Simulation summary

wurtzite zinc monoselenide (space group No. 186), Zn-site Mn, 1 out of 18 by r2SCAN -> cell parameter a 4.008 Å, lattice constant c 6.584 Å, average nearest-neighbor distance at the 4-coordinate dopant site 2.519 Å, relative change in mean atomic volume 0.628 %
MgB7 (space group C2/m), Te substituting for Mg (12-fold site), 1 in 8 by r2SCAN -> cell parameter a 10.11 Å, b-axis lattice constant 10.59 Å, lattice constant c 5.997 Å, average nearest-neighbor distance at the 12-coordinate dopant site 2.417 Å, relative change in mean atomic volume 2.747 %
TiFe4Si3 (space group No. 123), Si-site P (site 1 of 3), 1 out of 12 by r2SCAN -> cell parameter a 3.926 Å, lattice constant c 5.538 Å, average nearest-neighbor distance at the 8-coordinate dopant site 2.344 Å, relative change in mean atomic volume -0.168 %
NiRh2Sc (space group No. 123), Ni-site Cu, 1 out of 8 by r2SCAN -> cell parameter a 3.922 Å, lattice constant c 3.657 Å, average nearest-neighbor distance at the 12-coordinate dopant site 2.725 Å, relative change in mean atomic volume 0.295 %
W3NbS5Te3 (space group No. 156), S-site N (site 3 of 5), 1 out of 15 by r2SCAN+D3(BJ) -> cell parameter a 3.321 Å, lattice constant c 25.81 Å, average nearest-neighbor distance at the 3-coordinate dopant site 2.040 Å, relative change in mean atomic volume -1.214 %
Al2In6N5P3 (space group No. 1) by r2SCAN -> cell parameter a 3.705 Å, b-axis lattice constant 7.074 Å, lattice constant c 11.29 Å
2H-CuAlO2 (space group P63/mmc), Tl substituting for Al, 1 in 18 by r2SCAN -> cell parameter a 2.882 Å, lattice constant c 11.31 Å, average nearest-neighbor distance at the 6-coordinate dopant site 2.175 Å, relative change in mean atomic volume 2.777 %
Zn2Ni3Mn (space group No. 123), Zn-site Al, 1 out of 8 by r2SCAN -> cell parameter a 2.896 Å, lattice constant c 8.515 Å, average nearest-neighbor distance at the 14-coordinate dopant site 2.645 Å, relative change in mean atomic volume 0.127 %
Al4GaFe7 (space group No. 164) by PBEsol -> cell parameter a 4.043 Å, lattice constant c 10.09 Å
ordered In0.75Ga0.25As0.25Sb0.75 (space group No. 160), In-site Pb (next to 3 As and 1 Sb), 1 out of 12 by r2SCAN -> cell parameter a 4.517 Å, lattice constant c 44.00 Å, average nearest-neighbor distance at the 4-coordinate dopant site 2.864 Å, relative change in mean atomic volume 1.387 %
W2La2O9 (space group No. 2) by PBEsol -> cell parameter a 6.986 Å, b-axis lattice constant 7.243 Å, lattice constant c 7.306 Å [experiment: a = 7.249, b = 7.288, c = 7.043 Å (neutron powder diffraction, on the paper's own axes)]
AlZn2AgLa4 (space group No. 166), Al-site Si, 1 out of 4 by r2SCAN -> cell parameter a 5.338 Å, lattice constant c 26.25 Å, average nearest-neighbor distance at the 8-coordinate dopant site 3.173 Å, relative change in mean atomic volume -0.540 %
χ-Co3W, W-site Zn, 16.7% Zn doping by PBEsol -> cell parameter a 5.029 Å, lattice constant c 4.044 Å, average nearest-neighbor distance at the 12-coordinate dopant site 2.523 Å, relative change in mean atomic volume -0.684 %
BeAg2SiSe4 (space group I-4), Zn substituting for Ag (site 1 of 2), 1 in 10 by r2SCAN -> cell parameter a 5.880 Å, lattice constant c 10.38 Å, average nearest-neighbor distance at the 4-coordinate dopant site 2.519 Å, relative change in mean atomic volume 0.424 %
TaHf3N4 (space group No. 25), Hf-site Zr (site 2 of 3), 1 out of 12 by r2SCAN -> cell parameter a 3.096 Å, b-axis lattice constant 5.460 Å, lattice constant c 5.370 Å, average nearest-neighbor distance at the 6-coordinate dopant site 2.297 Å, relative change in mean atomic volume 0.226 %
RuMoV6 (space group No. 123), vanadium-site Ta (site 1 of 3), 1 out of 24 by r2SCAN -> cell parameter a 4.247 Å, lattice constant c 6.028 Å, average nearest-neighbor distance at the 8-coordinate dopant site 2.637 Å, relative change in mean atomic volume 1.109 %